When magnesium thioaluminate [I$\bar{4}$] is calculated with DFT-HSE06, the theoretical band-gap energy is 4.44 eV. Measurements on MgAl2S4 (Pnma) find a band gap of 4.14 eV (single crystal, 300 K, optical energy gap).